Calculated properties

Hf2Sn3S7Se3 (P3m1) | PET-OMAD-S+D3(BJ) (machine-learned potential) | G_Hill 27.73 GPa | VRH-averaged elastic modulus E 69.05 GPa | C11 129.0 GPa | C12 34.71 GPa | C13 20.03 GPa | C33 48.68 GPa
WPN (P3m1) | PET-OMat-S (machine-learned potential) | G_Hill 135.8 GPa | VRH-averaged elastic modulus E 344.2 GPa | excess enthalpy over a mechanical mixture of P-6m2 WN2 and P-6m2 WP2 -113.0 meV atom⁻¹ | isotropic Poisson ratio (VRH) 0.268 | polycrystalline P-wave velocity 6.498 km/s | polycrystalline transverse sound velocity 3.660 km/s
Au5CuSn6 (P-3m1) | PET-OMAD-S (machine-learned potential) | G_Hill 25.78 GPa | VRH-averaged elastic modulus E 70.26 GPa | C11 110.5 GPa | C12 73.77 GPa | C13 62.51 GPa | C33 153.0 GPa
rhombohedral InAlO3 (R3c) | SevenNet-0+D3(BJ) (machine-learned potential) | G_Hill 86.93 GPa | VRH-averaged elastic modulus E 222.8 GPa | C11 343.4 GPa | C12 149.3 GPa | C13 94.26 GPa | C33 222.2 GPa
tetragonal Cs4Sn3PbI12 (I4/m) | PET-MAD-S 1.6 (machine-learned potential) | G_Hill 7.44 GPa | VRH-averaged elastic modulus E 19.26 GPa | highest Γ-point phonon frequency of the simulation cell 117.3 cm-1 | excess enthalpy over a mechanical mixture of P4/mbm CsSnI3 and P4/mbm CsPbI3 1.364 meV atom⁻¹
cubic Si4GeC3 (P-43m) | PBE | G_Hill 106.6 GPa | VRH-averaged elastic modulus E 259.5 GPa | excess enthalpy over a mechanical mixture of F-43m SiGe and F-43m SiC 408.1 meV atom⁻¹ | isotropic Poisson ratio (VRH) 0.218 | H_V (empirical estimate) 16.09 GPa | polycrystalline P-wave velocity 9.128 km/s
Zn4S3Te (P3m1) | Stillinger-Weber (force field) | G_Hill 35.94 GPa | VRH-averaged elastic modulus E 96.97 GPa | C11 188.6 GPa | C12 97.24 GPa | C13 71.78 GPa | C33 131.8 GPa
trigonal AlGa5As6 (P31m) | GFN1-xTB (tight binding) | G_Hill 28.50 GPa | VRH-averaged elastic modulus E 72.10 GPa | excess enthalpy over a mechanical mixture of P63mc GaAs and P63mc AlAs -16.12 meV atom⁻¹
cubic ordered Ba0.5Sr0.5Zr0.5Ti0.5O3 (F-43m) | MACE-MPA-0 (machine-learned potential) | G_Hill 76.42 GPa | VRH-averaged elastic modulus E 197.4 GPa | highest Γ-point phonon frequency of the simulation cell 773.0 cm-1 | isotropic Poisson ratio (VRH) 0.292 | polycrystalline P-wave velocity 6.861 km/s | polycrystalline transverse sound velocity 3.721 km/s
rhombohedral ordered InAl0.5Ga0.5O3 (R3) | PBEsol | G_Hill 86.79 GPa | VRH-averaged elastic modulus E 224.1 GPa | highest Γ-point phonon frequency of the simulation cell 652.8 cm-1 | excess enthalpy over a mechanical mixture of R3c InGaO3 and R3c InAlO3 3.729 meV atom⁻¹ | isotropic Poisson ratio (VRH) 0.291 | polycrystalline P-wave velocity 6.681 km/s
orthorhombic Ti3MoN2 (Imm2) | PET-OMat-S (machine-learned potential) | G_Hill 76.66 GPa | VRH-averaged elastic modulus E 201.2 GPa
monoclinic ordered CaHf0.5Zr0.5Te3 (P2_1/c) | PET-MAD-S 1.6 (machine-learned potential) | G_Hill 22.47 GPa | VRH-averaged elastic modulus E 57.60 GPa | highest Γ-point phonon frequency of the simulation cell 203.8 cm-1 | excess enthalpy over a mechanical mixture of Pnma CaHfTe3 and Pnma CaZrTe3 -0.720 meV atom⁻¹
rhombohedral Ta2VB6 (R-3m) | PET-MAD-S 1.6 (machine-learned potential) | G_Hill 219.9 GPa | VRH-averaged elastic modulus E 504.5 GPa | highest Γ-point phonon frequency of the simulation cell 877.6 cm-1 | excess enthalpy over a mechanical mixture of P6/mmm VB2 and P6/mmm TaB2 8.054 meV atom⁻¹ | isotropic Poisson ratio (VRH) 0.147 | polycrystalline P-wave velocity 7.243 km/s
trigonal zinc silicon nitride (P3m1) | PET-MAD-S 1.6 (machine-learned potential) | G_Hill 104.5 GPa | VRH-averaged elastic modulus E 263.8 GPa | C11 335.7 GPa | C12 122.3 GPa | C13 84.77 GPa | C33 407.6 GPa
zinc-blende gallium antimonide (F-43m) | PBE | G_Hill 29.07 GPa | VRH-averaged elastic modulus E 71.75 GPa | C11 72.93 GPa | C12 30.99 GPa | C44 36.17 GPa; vs experiment: shear modulus = 34.2 GPa (isotropic average of measured elastic constants), Young's modulus = 76 GPa (cubic, 298 K), C11 = 88.39 GPa (single crystal, 298 K), C12 = 40.4 GPa (single crystal, 298 K, adiabatic), C44 = 43.16 GPa (single crystal, 298 K)
Li2Pd7Pt5Cd2 (I-42m) | PET-OMat-S (machine-learned potential) | G_Hill 43.97 GPa | VRH-averaged elastic modulus E 120.0 GPa | highest Γ-point phonon frequency of the simulation cell 354.0 cm-1 | excess enthalpy over a mechanical mixture of P4/mmm LiPt6Cd and P4/mmm LiPd6Cd -14.05 meV atom⁻¹
SnGeS4 (P3m1) | PBE+D3(BJ) | G_Hill 24.84 GPa | VRH-averaged elastic modulus E 61.20 GPa | C11 136.6 GPa | C12 38.22 GPa
orthorhombic CdAlCrS4 (Imma) | r2SCAN+rVV10 | G_Hill 35.58 GPa | VRH-averaged elastic modulus E 94.49 GPa | maximum atom-resolved spin moment 2.771 μ_B | excess enthalpy over a mechanical mixture of Fd-3m CdCr2S4 and Fd-3m CdAl2S4 -2.560 meV atom⁻¹ | isotropic Poisson ratio (VRH) 0.328 | polycrystalline P-wave velocity 5.941 km/s
tetragonal B2SbAs (P-4m2) | LDA | G_Hill 109.5 GPa | VRH-averaged elastic modulus E 253.4 GPa | isotropic Poisson ratio (VRH) 0.157 | polycrystalline P-wave velocity 6.739 km/s | polycrystalline transverse sound velocity 4.299 km/s | Θ_D (elastic) 566.7 K
monoclinic Al5InP4As2 (Cm) | PET-MAD-S 1.6+D3(BJ) (machine-learned potential) | G_Hill 41.72 GPa | VRH-averaged elastic modulus E 105.8 GPa | highest Γ-point phonon frequency of the simulation cell 449.1 cm-1 | excess enthalpy over a mechanical mixture of Cm In3P2As and Cm Al3P2As 13.86 meV atom⁻¹ | isotropic Poisson ratio (VRH) 0.268 | H_V (empirical estimate) 6.300 GPa
monoclinic ordered MoS0.5SeTe0.5 (P2_1/m) | PET-MAD-S 1.6+D3(BJ) (machine-learned potential) | G_Hill 25.28 GPa | VRH-averaged elastic modulus E 61.06 GPa | isotropic Poisson ratio (VRH) 0.208
trigonal HfZrSnSe6 (P312) | PBE+D3(BJ) (remark: doubtful) | G_Hill 18.51 GPa | VRH-averaged elastic modulus E 46.57 GPa | C11 96.18 GPa | C12 28.13 GPa | C13 14.01 GPa | C33 31.41 GPa
monoclinic SnPbSi3Ge5 (Cm) | PET-OMat-S (machine-learned potential) | G_Hill 34.64 GPa | VRH-averaged elastic modulus E 85.99 GPa | highest Γ-point phonon frequency of the simulation cell 370.1 cm-1 | excess enthalpy over a mechanical mixture of Cm Sn2Si3Ge5 and Cm Pb2Si3Ge5 1.096 meV atom⁻¹ | isotropic Poisson ratio (VRH) 0.241 | polycrystalline P-wave velocity 4.479 km/s
orthorhombic TiNiGe2 (Pmn2_1) | PET-OMat-S (machine-learned potential) | G_Hill 32.69 GPa | VRH-averaged elastic modulus E 89.37 GPa | isotropic Poisson ratio (VRH) 0.367 | polycrystalline P-wave velocity 4.713 km/s | polycrystalline transverse sound velocity 2.162 km/s | Θ_D (elastic) 294.5 K
monoclinic Sb2SeSTe (P2/m) | PET-MAD-S 1.6+D3(BJ) (machine-learned potential) | G_Hill 19.67 GPa | VRH-averaged elastic modulus E 49.93 GPa | highest Γ-point phonon frequency of the simulation cell 248.5 cm-1 | excess enthalpy over a mechanical mixture of R-3m Sb2Se2Te and R-3m Sb2S2Te 1.294 meV atom⁻¹ | isotropic Poisson ratio (VRH) 0.270
monoclinic BiSbTe3 (P2/m) | PET-MAD-S 1.6+D3(BJ) (machine-learned potential) | G_Hill 15.69 GPa | VRH-averaged elastic modulus E 39.70 GPa | isotropic Poisson ratio (VRH) 0.265
chalcopyrite magnesium silicon phosphide | r2SCAN | G_Hill 38.43 GPa | VRH-averaged elastic modulus E 99.38 GPa | C11 130.7 GPa | C12 54.84 GPa | C13 66.88 GPa | C33 89.99 GPa
tetragonal Zn8La4C4AsP3 (I4mm) | MACE-MPA-0 (machine-learned potential) | G_Hill 32.45 GPa | VRH-averaged elastic modulus E 86.45 GPa | highest Γ-point phonon frequency of the simulation cell 425.0 cm-1 | excess enthalpy over a mechanical mixture of P4mm Zn2LaCP and P4mm Zn2LaCAs -0.992 meV atom⁻¹
cubic Ga4AsN3 (P-43m) | PET-MAD-S 1.6 (machine-learned potential) | G_Hill 80.25 GPa | VRH-averaged elastic modulus E 201.8 GPa | excess enthalpy over a mechanical mixture of F-43m GaAs and F-43m GaN 303.4 meV atom⁻¹ | isotropic Poisson ratio (VRH) 0.257 | H_V (empirical estimate) 12.12 GPa | polycrystalline P-wave velocity 6.436 km/s
hexagonal InAu2Bi (P-6m2) | PET-OMAD-S (machine-learned potential) | G_Hill 17.50 GPa | VRH-averaged elastic modulus E 49.06 GPa | C11 97.00 GPa | C12 73.65 GPa | C13 69.95 GPa | C33 139.0 GPa
tetragonal ordered Hf0.5Zr2.5SiO8 (I-4m2) | MACE-MPA-0+D3(BJ) (machine-learned potential) | G_Hill 85.20 GPa | VRH-averaged elastic modulus E 228.8 GPa | highest Γ-point phonon frequency of the simulation cell 788.1 cm-1 | excess enthalpy over a mechanical mixture of P-43m Zr3SiO8 and P-43m Hf3SiO8 1.459 meV atom⁻¹ | isotropic Poisson ratio (VRH) 0.343 | polycrystalline P-wave velocity 7.660 km/s
cubic indium nitride | revPBE (remark: doubtful) | G_Hill 45.27 GPa | VRH-averaged elastic modulus E 119.2 GPa | C11 141.1 GPa | C12 92.05 GPa | C44 68.19 GPa | isotropic Poisson ratio (VRH) 0.317